First-principles data

* PbZr3O2 (P-4m2): r2SCAN+rVV10 (remark: the magnetic order is undecided) maximum on-site magnetic moment 0.57 Bohr magnetons, magnetic polarization J 0.02 T, absolute DOS spin polarization at E_F 13 %, magnetic energy difference ΔE = E_other − E_FM (lowest-energy other order) 0.0 meV per magnetic atom
* WMo2N6 (P1): r²SCAN maximum on-site magnetic moment 0.54 Bohr magnetons, magnetic polarization J 0.00 T, absolute DOS spin polarization at E_F 0.00 %
* Ni2FeRuO6 (R3): r2SCAN+U maximum on-site magnetic moment 3.90 Bohr magnetons, magnetic polarization J 0.46 T, magnetic energy difference ΔE = E_other − E_FM (lowest-energy other order) -170 meV per magnetic atom
* MgCr2ZrTe5 (P63mc): r2SCAN+rVV10 (remark: the magnetic order is undecided) maximum on-site magnetic moment 3.85 Bohr magnetons, magnetic polarization J 0.37 T, absolute DOS spin polarization at E_F 64 %, magnetic energy difference ΔE = E_other − E_FM (lowest-energy other order) 3 meV per magnetic atom
* MnCo2Ga4 (R-3m): r²SCAN maximum on-site magnetic moment 3.29 Bohr magnetons, magnetic polarization J 0.00 T, absolute DOS spin polarization at E_F 0.00 %, magnetic energy difference ΔE = E_other − E_FM (lowest-energy other order) -22 meV per magnetic atom
* HfTi5Cr6Ge6 (P21/m): r²SCAN maximum on-site magnetic moment 2.74 Bohr magnetons, magnetic polarization J 0.00 T, absolute DOS spin polarization at E_F 0.00 %
* V3O4 (C2/c): r2SCAN+U maximum on-site magnetic moment 2.00 Bohr magnetons, magnetic polarization J 0.00 T, magnetic energy difference ΔE = E_other − E_FM (lowest-energy other order) -61 meV per magnetic atom
* Fe6CoRh5 (Immm): r²SCAN maximum on-site magnetic moment 3.38 Bohr magnetons, magnetic polarization J 1.99 T, absolute DOS spin polarization at E_F 77 %, magnetic energy difference ΔE = E_other − E_FM (lowest-energy other order) 93 meV per magnetic atom
* MnZnGa (P4/nmm): r²SCAN maximum on-site magnetic moment 3.48 Bohr magnetons, magnetic polarization J 0.00 T, absolute DOS spin polarization at E_F 0.00 %, magnetic energy difference ΔE = E_other − E_FM (lowest-energy other order) -26.2 meV per magnetic atom
* FePdPt (I4mm): r²SCAN maximum on-site magnetic moment 3.35 Bohr magnetons, magnetic polarization J 1.06 T, absolute DOS spin polarization at E_F 49 %, magnetic energy difference ΔE = E_other − E_FM (lowest-energy other order) 20 meV per magnetic atom
* C-type ferric metaphosphate: r2SCAN+U maximum on-site magnetic moment 4.11 Bohr magnetons, magnetic polarization J 0.00 T, magnetic energy difference ΔE = E_other − E_FM (lowest-energy other order) -4 meV per magnetic atom
* GeTaSe4 (Cmc21): r2SCAN+rVV10 maximum on-site magnetic moment 0.27 Bohr magnetons, magnetic polarization J 0.00 T, magnetic energy difference ΔE = E_other − E_FM (lowest-energy other order) -14 meV per magnetic atom
* GeW2O7 (P21/c): r2SCAN+U+rVV10 (remark: the magnetic order is undecided) maximum on-site magnetic moment 0.93 Bohr magnetons, magnetic polarization J 0.00 T, magnetic energy difference ΔE = E_other − E_FM (lowest-energy other order) -0.2 meV per magnetic atom
* LiCo3C (Pm-3m): r²SCAN maximum on-site magnetic moment 1.55 Bohr magnetons, magnetic polarization J 1.00 T, absolute DOS spin polarization at E_F 32 %, magnetic energy difference ΔE = E_other − E_FM (lowest-energy other order) 7 meV per magnetic atom
* Mg3Ru2In5 (P4/mmm): r²SCAN (remark: the magnetic order is undecided) maximum on-site magnetic moment 0.52 Bohr magnetons, magnetic polarization J 0.05 T, absolute DOS spin polarization at E_F 6 %, magnetic energy difference ΔE = E_other − E_FM (lowest-energy other order) 3 meV per magnetic atom
* Ag4CdFe2TiO8 (C2/m): r²SCAN maximum on-site magnetic moment 3.90 Bohr magnetons, magnetic polarization J 0.00 T, magnetic energy difference ΔE = E_other − E_FM (lowest-energy other order) -45.9 meV per magnetic atom
* Co3ZnGa3 (P63/mmc): r²SCAN maximum on-site magnetic moment 1.40 Bohr magnetons, magnetic polarization J 0.41 T, absolute DOS spin polarization at E_F 24 %, magnetic energy difference ΔE = E_other − E_FM (lowest-energy other order) 57 meV per magnetic atom
* NaSrNbVO6 (I4122): r²SCAN maximum on-site magnetic moment 0.95 Bohr magnetons, magnetic polarization J 0.10 T, absolute DOS spin polarization at E_F 100 %, magnetic energy difference ΔE = E_other − E_FM (lowest-energy other order) 6 meV per magnetic atom
* Ca3MoO5 (C2/c): r²SCAN maximum on-site magnetic moment 0.99 Bohr magnetons, magnetic polarization J 0.00 T, magnetic energy difference ΔE = E_other − E_FM (lowest-energy other order) -4 meV per magnetic atom
* Fe3CoSb4 (P-3m1): r²SCAN maximum on-site magnetic moment 2.60 Bohr magnetons, magnetic polarization J 0.00 T, absolute DOS spin polarization at E_F 0.00 %, magnetic energy difference ΔE = E_other − E_FM (lowest-energy other order) -32 meV per magnetic atom
* Cr4B (P4/mcc): r²SCAN maximum on-site magnetic moment 2.56 Bohr magnetons, magnetic polarization J 0.00 T, absolute DOS spin polarization at E_F 0.00 %, magnetic energy difference ΔE = E_other − E_FM (lowest-energy other order) -31 meV per magnetic atom
* K4Fe12O19(OH)2 (C2/m): r2SCAN+U maximum on-site magnetic moment 3.97 Bohr magnetons, magnetic polarization J 0.00 T, magnetic energy difference ΔE = E_other − E_FM (lowest-energy other order) -267 meV per magnetic atom
* vanadium(II) selenide (VSe) (R-3m): r2SCAN+rVV10 maximum on-site magnetic moment 2.53 Bohr magnetons, magnetic polarization J 0.00 T, magnetic energy difference ΔE = E_other − E_FM (lowest-energy other order) -138 meV per magnetic atom
* Cr2Se3 (R-3c): r2SCAN+rVV10 maximum on-site magnetic moment 2.93 Bohr magnetons, magnetic polarization J 0.71 T, magnetic energy difference ΔE = E_other − E_FM (lowest-energy other order) 37.4 meV per magnetic atom [experiment: Cr2Se3 (R-3): ordered moment 2.6 μB (for Cr, 6.5 K, quoted from the magnetic structure study of Adachi et al.)]
* Fe2Ti2O7 (Cc): r2SCAN+U maximum on-site magnetic moment 3.95 Bohr magnetons, magnetic polarization J 0.00 T, magnetic energy difference ΔE = E_other − E_FM (lowest-energy other order) -122 meV per magnetic atom
* Ti7Ga (Fm-3m): r²SCAN maximum on-site magnetic moment 0.60 Bohr magnetons, magnetic polarization J 0.00 T, absolute DOS spin polarization at E_F 0.00 %, magnetic energy difference ΔE = E_other − E_FM (lowest-energy other order) -7 meV per magnetic atom
* Mn2GeTaSe6 (Pm): r2SCAN+rVV10 (remark: the magnetic order is undecided) maximum on-site magnetic moment 4.34 Bohr magnetons, magnetic polarization J 0.06 T, absolute DOS spin polarization at E_F 26 %, magnetic energy difference ΔE = E_other − E_FM (lowest-energy other order) -59 meV per magnetic atom
* PdRu2O4 (Pmn21): r²SCAN maximum on-site magnetic moment 0.93 Bohr magnetons, magnetic polarization J 0.03 T, absolute DOS spin polarization at E_F 4 %
* Mn6WO12 (R-3): HSE06 maximum on-site magnetic moment 3.31 Bohr magnetons, magnetic polarization J 0.00 T, magnetic energy difference ΔE = E_other − E_FM (lowest-energy other order) -6 meV per magnetic atom
* Cu3Ni4O7 (P1): r2SCAN+U maximum on-site magnetic moment 1.66 Bohr magnetons, magnetic polarization J 0.00 T, magnetic energy difference ΔE = E_other − E_FM (lowest-energy other order) -94 meV per magnetic atom
* CrNiSi2 (R3): r²SCAN maximum on-site magnetic moment 1.62 Bohr magnetons, magnetic polarization J 0.00 T, absolute DOS spin polarization at E_F 0.00 %, magnetic energy difference ΔE = E_other − E_FM (lowest-energy other order) -14 meV per magnetic atom
* Fe4CoNiPd2Al8 (I4/mmm): r2SCAN+rVV10 maximum on-site magnetic moment 2.36 Bohr magnetons, magnetic polarization J 0.15 T, absolute DOS spin polarization at E_F 9 %